Simulation summary

PBE run on Sc5Al3N8 [Pm], -2.4% biaxial strain in the (001) plane, other dimensions held finished: calculated band gap E_g = 0.37 eV
PBE run on orthorhombic HfO4W [Cmmm], (001)-plane biaxial strain: -1.5% finished: near-Fermi-level density of states (DOS, window half-width ≈ 0.2 eV) = 0.769 states/eV per atom, energy relative to the unstrained structure = 4.891 meV/atom, mean in-plane normal stress in the tension-positive convention = -4.276 GPa
GW (G₀W₀@PBE) run on zinc-blende BP finished: calculated band gap E_g = 1.90 eV [observed: band gap 2.0 eV (adamantine, 300 K)]
r2SCAN+rVV10 run on bct Sn [I4/mmm] finished: near-Fermi-level density of states (DOS, window half-width ≈ 0.4 eV) = 0.516 states/eV per atom
PBEsol run on orthorhombic Al4BiP2Sb [Pmm2], [010] axis strained uniaxially by +2.4% finished: longest Bi–X distance (X = first-shell neighbor) = 2.688 angstrom, avg. transverse strain ε_T = -0.636 %
PBEsol+D3 run on GaS, 2D sheet finished: conduction band minimum below the vacuum level = 3.58 eV
rev-vdW-DF2 run on trigonal N3W2Zr [P-3m1] finished: calculated band gap E_g = 0.00 eV
r2SCAN run on hexagonal Pb3Sc5 [P6_3/mcm] (remark: doubtful: it includes the strain energy of another functional's geometry) finished: ΔE_f = -0.62 eV/atom [observed: formation enthalpy -0.6353 eV/atom (high-temperature direct synthesis calorimetry)]
SevenNet-l3i5 (machine-learned potential) run on monoclinic C4HfZr3 [C2/m], (010)-plane biaxial strain: -3% finished: energy relative to the unstrained structure = 37.25 meV/atom, mean in-plane normal stress in the tension-positive convention = -15.99 GPa
PBEsol0 run on monoclinic InN6Sc5 [P2/m], [010] axis strained uniaxially by -2% finished: calculated lowest direct band-gap energy E_dir = 2.135 eV
LDA run on tetragonal In2PSb [P-4m2] finished: frequency of the lowest Γ-point optical mode (negative values denote imaginary frequencies) = 48.12 1/cm
PBEsol run on thortveitite-type Ca2As2O7 [C2/m] finished: average distance from the Ca site to its 6 nearest neighbors = 2.334 angstrom
r2SCAN run on cubic CdLiPtSn [F-43m] finished: near-Fermi-level density of states (DOS, window half-width ≈ 0.2 eV) = 0.262 states/eV per atom, Fermi velocity averaged over the Fermi surface = 10.09 10⁵ m/s, Hill shear modulus = 29.13 GPa, isotropic Young's modulus in the Voigt–Reuss–Hill (VRH) scheme = 79.40 GPa, elastic tensor component C11 = 110.6 GPa, elastic tensor component C12 = 89.41 GPa
MACE-MPA-0 (machine-learned potential) run on orthorhombic LiNbOS [Pmm2], [100] axis strained uniaxially by -1.6% finished: mean atomic volume = 15.8 Å³/atom
r2SCAN run on B2 AlCo [Pm-3m] finished: near-Fermi-level density of states (DOS, window half-width ≈ 0.2 eV) = 0.355 states/eV per atom, Fermi velocity averaged over the Fermi surface = 3.292 10⁵ m/s
PET-OMAD-S (machine-learned potential) run on tetragonal Nb2O6PbSr [P4/mmm], (001)-plane biaxial strain: +2.4% finished: energy relative to the unstrained structure = 17.28 meV/atom, mean in-plane normal stress in the tension-positive convention = 8.478 GPa
r2SCAN run on L12 HfIr3 finished: near-Fermi-level density of states (DOS, window half-width ≈ 0.2 eV) = 0.644 states/eV per atom, Fermi velocity averaged over the Fermi surface = 5.087 10⁵ m/s
r2SCAN run on tetragonal GaN3Sc2 [I4/mmm] (remark: doubtful: it includes the strain energy of another functional's geometry) finished: ΔE_f = -1.49 eV/atom
LDA run on orthorhombic GeSi2Sn [Pmm2], (001)-plane biaxial strain: +2% finished: energy relative to the unstrained structure = 6.907 meV/atom, mean in-plane normal stress in the tension-positive convention = 2.363 GPa
vdW-DF-cx run on monoclinic GeNi3Pt3Si5 [Pm], +1.2% shear deformation between [010] and [001] finished: calculated band gap E_g = 0.00 eV
r2SCAN+D3(BJ) run on monoclinic Br4Si [P2_1/c], (100)-plane biaxial strain: +1.5% finished: unit cell dimension a = 9.999 angstrom, lattice parameter b = 6.777 angstrom, cell parameter along the c axis = 10.32 angstrom, mass per unit volume = 3.380 g cm⁻³, mean NN distance = 2.194 angstrom, minimum distance from Si to its nearest neighbors = 2.193 angstrom [observed: Br4Si (P21/c): a = 10.285, b = 6.763, c = 10.377 Å (single crystal, 271 K, single-crystal X-ray diffraction, on the paper's own axes); unstrained Br4Si (phase not stated): density 3.292 g/cm³ (194 K, solid)]
LDA run on monoclinic PtSSe [C2/m], (001)-plane biaxial strain: -1.6% finished: mean atomic volume = 17.7 Å³/atom
PBE+U run on orthorhombic AsCuFeO4 [Pnma] finished: ΔE_f = -1.39 eV/atom
HSE06 run on rhombohedral Li2NbO6Ta [R3], [11-20] axis strained uniaxially by -4.5% finished: calculated band gap E_g = 4.91 eV
r2SCAN run on Sn5Si3 [P3m1] (remark: doubtful: it includes the strain energy of another functional's geometry) finished: ΔE_f = 0.19 eV/atom
PBEsol run on orthorhombic HfO8Ti2V [Cmmm] finished: mean atomic volume = 10.8 Å³/atom
PBE run on hexagonal Ga2La2LiZn [P-6m2] finished: mean atomic volume = 24.1 Å³/atom
PBE run on rhombohedral In5PSb4 [R3m] (remark: doubtful) finished: near-Fermi-level density of states (DOS, window half-width ≈ 0.2 eV) = 0.047 states/eV per atom
PBE run on hexagonal Ca6GaN5 [P6_3/mcm] (remark: doubtful) finished: harmonic mean of the directional hole effective masses = 2.344 mₑ
PBE+U run on tetragonal F7K2RbV [P4/mbm] finished: magnetic moment per atom = 0.09 μ_B/atom
PET-MAD-S 1.6 (machine-learned potential) run on B2 AlNi, +4.5% biaxial (111) strain at constant perpendicular cell length finished: energy relative to the unstrained structure = 48.31 meV/atom, mean in-plane normal stress in the tension-positive convention = 13.25 GPa
r2SCAN run on orthorhombic MoO6W [Amm2], (001)-plane biaxial strain: -2% finished: frequency of the lowest Γ-point optical mode (negative values denote imaginary frequencies) = 77.51 1/cm